Cs2Cu2Cl3Br3 (Cm) by SCAN -> maximum spin magnetic moment on a single atom 0.575 μB
copper, -3% (110) biaxial strain by DFT-PBE (remark: doubtful) -> strain-induced change in total energy 14.83 meV/atom
CsPbI2Br (Pmmm), started as Pmmm by DFT (LDA) -> theoretical bandgap 2.03 eV
PbSi4C3Ge2 (No. 156) by rVV10 -> lattice parameter a 3.201 angstrom, unit cell dimension c 17.82 angstrom, D_calc 5.261 g/cm3, average nearest-neighbor distance ⟨d_NN⟩ 2.124 angstrom
zinc monoselenide, uniaxial strain ε = +1.2% along [110] by Stillinger-Weber (force field) -> mean atomic volume 22.9 A^3/atom [measured: unstrained ZnSe (F-43m): volume 22.76 Å³/atom (diffraction)]
antifluorite disodium selenide by PET-OMat-S (machine-learned potential) -> K_0 25 GPa
MgSiO3 (C2/m), +1.5% uniaxial strain along [010] by DFT-PBE -> lattice parameter a 12.72 angstrom, cell length b 2.963 angstrom, unit cell dimension c 5.631 angstrom, D_calc 3.192 g/cm3, average nearest-neighbor distance ⟨d_NN⟩ 1.715 angstrom, minimum first-shell coordination distance d_min of O 1.604 angstrom [measured: unstrained MgSiO3 (phase not stated): density 3.28 g/cm³]
Zr3GeO8 (No. 215) by DFT-PBEsol -> Debye temperature (elastic) 602.5 K